First-principles data

vdW-DF2 gives gray As (space group R-3m) (remark: it relaxed far from the starting structure) a bulk modulus K of 21 GPa. In experiments on As (R-3m), the bulk modulus is 63.1 GPa (298 K).
PBE predicts that α-O₄SiZn₂ has a calculated Eg (direct) of 2.77 eV. In experiments on O4SiZn2 (R-3), the band gap is 5.4 eV (willemite).
r2SCAN+U predicts that K3Mo10O30 (space group C2/m) has a magnetic moment per atom of 0.02 μB/atom.
B3LYP predicts that MAX-phase AlNTi₂ has a Debye characteristic temperature of 737 K. Experiment gives AlNTi2 (P63/mmc) a Debye temperature of 740 K (211 MAX phase, from elastic constants).
r2SCAN+rVV10 gives orthorhombic CsLiO₄S (space group Pnma) an energy required to separate the solid into free neutral atoms of 4.52 eV/atom.
G₀W₀@r2SCAN gives pyrite-type NiS₂ (based on the r2SCAN crystal structure) a calculated bandgap energy of 1.04 eV. In experiments on it, the band gap is 0.3 eV (vaesite, 300 K, approximate value).
vdW-DF-cx gives Ge (remark: the same as without the splitting, since it has no polar mode) a highest vibrational frequency at Γ including longitudinal-transverse optical splitting of 286 cm^-1. In the lab, Ge (Fd-3m) shows a zone-centre LO phonon of 301 cm⁻¹ (diamond, 298 K).
PBE+D3 predicts that hexagonal In₃Lu₅ (space group P6₃/mcm) has an E_f of -0.35 eV/atom.
PBE+D3 gives delta-NTa (space group Fm-3m) a lattice parameter along the a axis of 4.385 angstrom. In experiments on it, a = 4.336 Å (δ, NaCl type, 298 K).
BLYP predicts that monoclinic AlBeHO₅Si (space group P2₁/c) has an average volume per atom of 9.1 A^3/atom. Experimentally, AlBeHO5Si (P21/c) has a volume of 8.67 Å³/atom (diffraction).
revPBE gives matlockite-type BaClF (space group P4/nmm) a longitudinal sound speed of 3.62 km/s, a vT of 1.91 km/s and a Debye characteristic temperature of 217 K.
rVV10 predicts that cubic FeO₄V₂ has an E_f of -2.10 eV/atom.
PBEsol, Reuss's bound at 300 K, on the crystal relaxed again in that gives fcc Pb a bulk modulus K of 43 GPa. As measured, it has a bulk modulus of 43 GPa (300 K).
B3LYP gives tetragonal OPb (space group P4/nmm) (remark: it relaxed far from the starting structure; of the electrons alone, at long wavelengths) a refraction index of 1.96 and a refractive index anisotropy (Δn) of 0.221. Experimentally, OPb (P4/nmm) has a refractive index of 2.665 (litharge) and a size of the birefringence of 0.13 (litharge, at 671 nm, ordinary minus extraordinary index, Li light).
vdW-DF2 gives ferberite (FeWO4) (space group P2/c) a lattice parameter along the a axis of 4.771 angstrom, a lattice parameter b of 5.853 angstrom, a c-axis lattice parameter of 5.082 angstrom and a β angle of 89.24 deg. When it is measured, a = 4.742, b = 5.716, c = 4.971 Å (single crystal, 300 K, single-crystal XRD, on the paper's own axes).
HSE06+D3 gives hexagonal B₂Mg a bulk modulus K of 163 GPa. In the lab, B2Mg (P6/mmm) shows a bulk modulus of 155 GPa (hexagonal B2Mg (AlB2 type), powder, 300 K, synchrotron x-ray diffraction in diamond anvil cell).
MS2 gives infinite-layer LaNiO₂ a shear modulus of a randomly oriented polycrystal of 74.4 GPa, an aggregate Young's modulus of 193 GPa, an orientation-averaged Poisson's ratio of 0.300, an elastic stiffness coefficient c11 of 326 GPa, an elastic stiffness coefficient c12 of 144 GPa and an elastic stiffness coefficient c13 of 74.3 GPa.
PBEsol gives 9R-BaO₃Ru an average volume per atom of 13.4 A^3/atom. In experiments on it, the volume is 13.78 Å³/atom (diffraction).
r2SCAN0, Reuss's bound, as under hydrostatic pressure predicts that triclinic CuO₄W has a bulk modulus K of 102 GPa. As measured, it has a bulk modulus of 139 GPa (triclinic cuproscheelite, high-pressure powder x-ray diffraction).
B3LYP gives rutile FeF2 (space group P42/mnm) a calculated bandgap energy of 3.84 eV.
r2SCAN-L gives L21 AlHfNi₂ a magnetic moment per atom of 0.00 μB/atom.
r2SCAN+U gives ilmenite NiO₃Ti (remark: with HSE06's ε∞) a highest vibrational frequency at Γ including longitudinal-transverse optical splitting of 788 cm^-1.
optB86b-vdW predicts that B2 AlRu (space group Pm-3m) has an E_f of -0.63 eV/atom. In the lab, it shows a formation enthalpy of -120 kJ/mol.
HSE06+D3 predicts that rock salt BaSe has a high-frequency dielectric constant of 4.79. In experiments on BaSe (Fm-3m), the electronic permittivity is 4.97 (rock-salt).
B3LYP predicts that cubic perovskite Cl₃MnTl has a spin moment per Mn atom of 4.47 μ_B. In the lab, Cl3MnTl (phase not stated) shows an ordered moment of 4.7 μB (for Mn, 4.2 K, neutron diffraction).
PBEsol predicts that monoclinic CaO₅SiTi (space group C2/c) has a lattice parameter along the a axis of 6.564 angstrom, a lattice parameter b of 8.675 angstrom, a c-axis lattice parameter of 7.035 angstrom and a β angle of 113.86 deg.
MS2 predicts that rhombohedral Sb₂Te₃ has a bulk modulus K of 10 GPa. As measured, it has a bulk modulus of 44.8 GPa (single crystal).
r2SCAN0 gives orthorhombic Ga₂GeS₆Sn (space group Fdd2) (cell and ions relaxed in r2SCAN+rVV10) a calculated Eg (direct) of 3.09 eV.
BEEF-vdW predicts that tetragonal CeC2 (space group I4/mmm) has an average volume per atom of 15.8 A^3/atom. As measured, it has a volume of 16.21 Å³/atom (diffraction).
r2SCAN+U predicts that rhodochrosite (CMnO₃) has an elastic stiffness coefficient c33 of 124 GPa, an elastic stiffness coefficient c44 of 42.8 GPa and an elastic stiffness coefficient c66 of 62.2 GPa. In the lab, CMnO3 (R-3c) shows a C33 of 133 GPa (Brillouin scattering), a C44 of 44.5 GPa (Brillouin scattering) and a C66 of 66 GPa (Brillouin scattering).
MS2 gives orthorhombic Ba₃GeS₅ (space group Pnma) a lattice parameter along the a axis of 12.062 angstrom, a lattice parameter b of 9.574 angstrom and a c-axis lattice parameter of 8.642 angstrom. Experimentally, it has a = 12.053, b = 9.55, c = 8.598 Å (296 K, diffraction, on the paper's own axes).
BLYP predicts that Au has a longitudinal sound speed of 2.58 km/s, a vT of 0.628 km/s and a Debye characteristic temperature of 79.3 K. Measurements on Au (Fm-3m) find a longitudinal speed of sound of 3.24 km/s (approximate), a transverse speed of sound of 1.2 km/s (approximate) and a Debye temperature of 165 K (fcc).